First-principles data

As measured, BiCrO3 (C2/c) has a saturation moment per atom of 0.01 μB (in a saturating field, approximate weak net moment of antiferromagnet, below 120 K). As measured, BiCrO3 (C2/c) has an ordered moment of 2.55 μB (for Cr, by neutron diffraction). HSE predicts that BiCrO3 (Pnma) has a largest atomic moment of 2.43 μB, a magnetisation of 0.00 T and a lead of parallel spins over the best other order of -33 meV per magnetic atom.
r2SCAN+rVV10, against HSE06's band edges predicts that interstitial Co in BaGa2Sb2 (Pnma) has a defect's donor level, below the conduction-band bottom of 0.13 eV and a defect's deepest level, from the nearer band edge of 0.13 eV.
As measured, ZnP2 (P41212) has a volume of 19.99 Å³/atom (diffraction). r2SCAN+rVV10 predicts that beta-ZnP2 has a volume of 19.4 Å³/atom.
r2SCAN+rVV10 gives the (111) surface of Er2MgTe4 (No. 227) a surface energy of 0.65 J/m2.
r²SCAN gives Sc5BSe4 (No. 87) an energy of formation of -1.63 eV/atom.
r2SCAN+rVV10 predicts that Y3GaO6 (Cmc21) has an energy of formation of -3.50 eV/atom.
r2SCAN+rVV10 gives the (131) surface of Sc3Bi2Te (No. 12) a work function of 3.72 eV.
r2SCAN+rVV10 predicts that the (110) surface of ordered Cd0.75Zn0.25Se (No. 215) has a semilocal electron affinity of 4.83 eV and a semilocal ionisation energy of 6.00 eV.
r²SCAN predicts that ZrGe (No. 198) has a net moment of 0.00 μB/atom.
r2SCAN+rVV10 gives the (001) surface of Cu16Mg8PtGe7Te32 (No. 121) a surface energy of 0.58 J/m2.
r²SCAN gives NaPt3O6 (No. 65) an energy of formation of -0.86 eV/atom.
r2SCAN+rVV10 gives the (012) surface of Ca3Pd2Al9 (No. 71) a work function of 3.50 eV.
r2SCANh predicts that ordered Zn2Zr0.5Ti2.5O8 (No. 8) has an energy of formation of -2.83 eV/atom.
HSE gives CaSn(BO3)2 (No. 148) a calculated band gap of 5.87 eV.
r²SCAN predicts that Sr2TiRuO6 (No. 12) has a largest atomic moment of 1.12 μB, a magnetisation of 0.19 T, a size of the spin polarisation at Fermi level of 100 % and a lead of parallel spins over the best other order of 67 meV per magnetic atom.
r2SCAN+rVV10 gives alpha-BaCu2Se2 an elongation of the equilibrium shape of 1.06, a flatness of the equilibrium shape of 1.084, a share of the equilibrium shape on its main form of face of 26 %, a mean surface energy of the equilibrium shape of 0.70 J/m², a formation energy of a 5 nm particle of -0.944 eV per atom and a sphericity of the equilibrium shape of 0.94.
RPBE predicts that the (110) surface of BaAg9Zn2 (No. 141) (slab: large) (remark: relaxed again to a volume 8% larger than its try's) has an adsorption energy of H by RPBE of 0.021 eV.
r²SCAN gives Sm2RhAl4Ge2 (No. 139) a density of 6.18 g/cm³, an energy above competing phases of -43 meV/atom and a states at Fermi level of 0.23 per eV per atom.
HSE gives Mg7PdV8O16 (No. 2) a calculated band gap of 1.61 eV.
r2SCAN+U gives Ni18MnO20 (No. 139) a net moment of 0.08 μB/atom.
r²SCAN gives the (111) surface of beta-MoB a surface energy of 2.63 J/m2.
r²SCAN gives CaPd2AsP (No. 139) a density of 6.61 g/cm³, an energy above competing phases of 48 meV/atom, a cohesive energy of 4.13 eV/atom and a states at Fermi level of 0.39 per eV per atom.
HSE gives Na2ZnRhO4 (No. 13) an energy of formation of -1.32 eV/atom.
r²SCAN gives LaSc3Te6 (P21/m) an energy of formation of -1.52 eV/atom.